DFT results

SrSiSO6 (P312) by PBEsol → ΔE$_f$ -2.16 eV atom⁻¹
PbTa$_2$ (I4/mmm) by RPA@r2SCAN → ΔE$_f$ 0.23 eV atom⁻¹
ZnMgSi (F$\bar{4}$3m) by r2SCAN+D4 (remark: doubtful) → ΔH$_{mix}$ relative to Mg$_2$Si (Fm$\bar{3}$m) and Zn$_2$Si (Fm$\bar{3}$m) -10.01 meV per atom
Sc2InGaN4 (P3m1), +1.6% uniaxial strain along [0001], other dimensions held by r²SCAN → E(ε) − E(0) 1.834 meV per atom, σ (uniaxial, tension positive) 2.989 GPa
zincblende MgTe, +1.6% (001) biaxial strain by PBEsol → lowest zone-center optical phonon frequency (negative if imaginary) 232.6 cm^-1, average high-frequency dielectric constant 5.656, long-wavelength refractive index n$_∞$ averaged over polarisation directions 2.378, birefringence Δn (n$_e$ − n$_o$) -0.014
ZnPt$_2$ScSr (F222) by r²SCAN → lattice parameter a 5.959 Å, lattice parameter b 5.967 Å, c lattice constant 11.93 Å, calculated density 9.213 g/cm³, average nearest-neighbor distance 2.787 Å, mean Sc–neighbor distance (8 nearest neighbors) 2.824 Å
Ga$_4$N$_2$PAs (Pm) by PET-OMAD-S (machine-learned potential) → lowest zone-center optical phonon frequency (negative if imaginary) 56.16 cm^-1
Ba2SrMg (P4/mmm) by r²SCAN → phonon-limited basal-plane resistivity at 300 K 54.19 μΩ·cm, phonon resistivity ρ$_{ph}$ parallel to c at T = 300 K 72.61 μΩ·cm, electron-phonon coupling parameter 0.352, mean free path of electrons at 300 K 5.529 nm
Ta3NbW2Ag2 (Pmm2), on the lattice of Ta3NbW2Ru2 by vdW-DF-cx → density of electronic states g(E) within roughly 0.2 eV on either side of the Fermi level 0.825 states/eV per atom
InCuTe$_2$ (I$\bar{4}$2d), uniaxial [100] strain of -1% by r²SCAN → c lattice constant 12.53 Å, calculated density 5.951 g/cm³, average nearest-neighbor distance 2.643 Å, distance from copper to the closest atom in its first coordination shell 2.583 Å, maximum first-shell Cu–neighbour separation r$_{max}$ 2.583 Å, average transverse strain 0.378 %; vs measured: unstrained InCuTe2 (I-42d): a = 6.179, c = 12.36 Å, density = 6.02 g/cm³ (298 K)
Sc$_3$Rb$_2$KTe$_6$ (Cm) by LDA → mean atomic volume 31.4 Å^3/atom
anosovite-type Ta$_3$N$_5$, +2.25% (010) biaxial strain by PBEsol → computed band-gap energy 0.89 eV
InGaAlP3 (Cc) by PBEsol → polycrystalline shear modulus in the Voigt-Reuss-Hill approximation 42.55 GPa, aggregate Young's modulus Y (VRH) 108.2 GPa, ν$_{VRH}$ 0.272, empirical Vickers hardness estimate 6.426 GPa, v$_L$ (polycrystal) 5.932 km s⁻¹
Ag2LuBiTe4 (P2/m) by HSE06 → computed band-gap energy 0.25 eV
Nb$_2$VZrN$_4$ (P3m1) by PBEsol → lowest zone-center optical phonon frequency (negative if imaginary) 112.0 cm^-1, phonon-limited basal-plane resistivity at 300 K 20.72 μΩ·cm, phonon resistivity ρ$_{ph}$ parallel to c at T = 300 K 134.4 μΩ·cm, electron-phonon coupling parameter 0.200, mean free path of electrons at 300 K 9.450 nm
Zn$_4$MgS$_5$ (I$\bar{4}$m2) by PET-MAD-S 1.6 (machine-learned potential) → elastic modulus C$_{44}$ 42.24 GPa, ν$_{VRH}$ 0.313, v$_L$ (polycrystal) 5.545 km s⁻¹, transverse sound velocity v$_t$ of the polycrystalline aggregate 2.893 km s⁻¹, elastic Debye temperature θ$_D$ 354.1 K
ZnGaInO$_4$ (R3m) by r²SCAN → lowest zone-center optical phonon frequency (negative if imaginary) 90.06 cm^-1, Tr(κ$_L$)/3 at 300 K 22.41 W/m-K, phonon thermal conductivity κ$_{ph}$ in the plane normal to c at 300 K 25.00 W/m-K, c-axis lattice thermal conductivity at 300 K 17.23 W/m-K, Tr(κ$_L$)/3 at 300 K with zero isotopic mass variance 22.89 W/m-K
Al$_6$CuPt$_2$ (P$\bar{3}$m1) by HSE06 → computed band-gap energy 0.00 eV
ZnAgSc$_2$ (P4/mmm) by PBEsol (remark: without LO-TO splitting) → maximum zone-center phonon frequency (no LO-TO splitting) 225 cm^-1
Pt$_3$YGe (P4mm) by WC → density of electronic states g(E) within roughly 0.2 eV on either side of the Fermi level 0.420 states/eV per atom
GaZnScHf (F$\bar{4}$3m) by PET-OMAD-S (machine-learned potential) (remark: without LO-TO splitting) → maximum zone-center phonon frequency (no LO-TO splitting) 235 cm^-1
cubic perovskite SrSiO$_3$ by rigid-ion Morse (force field) → mean atomic volume 10.5 Å^3/atom; vs measured: SrSiO3 (C2/c): volume = 14.87 Å³/atom (293 K, diffraction)
Mg$_3$BeTe$_4$ (Cm) by r²SCAN → distance from magnesium to the closest atom in its first coordination shell 2.749 Å, maximum first-shell Mg–neighbour separation r$_{max}$ 2.850 Å
Pt2AgIn (P4/mmm) by r²SCAN → calculated density 15.26 g/cm³, average nearest-neighbor distance 2.840 Å, lattice parameter a 4.141 Å, c lattice constant 3.889 Å, mean bond length between the Ag site and its 12 nearest neighbours 2.870 Å
SnVZr (I4/mmm) by PBEsol → bulk modulus B 134 GPa
RbGaGeBr6 (P312) by SCAN+rVV10 → ΔE$_f$ -1.16 eV atom⁻¹
CuHg2BS4 (I-4) by r2SCAN+SOC (remark: doubtful: it includes the strain energy of another functional's geometry) → ΔE$_f$ -0.34 eV atom⁻¹
SnPb$_3$S$_3$Se (R3m) by PBEsol → elastic modulus C$_{44}$ 49.94 GPa, ν$_{VRH}$ 0.265, v$_L$ (polycrystal) 3.688 km s⁻¹, transverse sound velocity v$_t$ of the polycrystalline aggregate 2.086 km s⁻¹, elastic Debye temperature θ$_D$ 233.8 K
MoTi$_3$C$_2$As$_2$ (P3m1) by PET-OMat-S (machine-learned potential) → mean atomic volume 13.3 Å^3/atom
TlCdKCl$_6$ (P312) by PET-MAD-S 1.6 (machine-learned potential) (remark: without LO-TO splitting) → maximum zone-center phonon frequency (no LO-TO splitting) 237 cm^-1
MoP (P-6m2), +1.5% biaxial strain in the (0001) plane, other dimensions held by HSE06 → density of electronic states g(E) within roughly 0.2 eV on either side of the Fermi level 0.313 states/eV per atom, average v$_F$ 7.386 10⁵ m/s, E(ε) − E(0) 10.34 meV per atom, half-trace of the in-plane stress tensor (compression negative) 7.503 GPa
PtSnHfS$_6$ (P3m1) by HSE06+D3(BJ) → mean atomic volume 20.0 Å^3/atom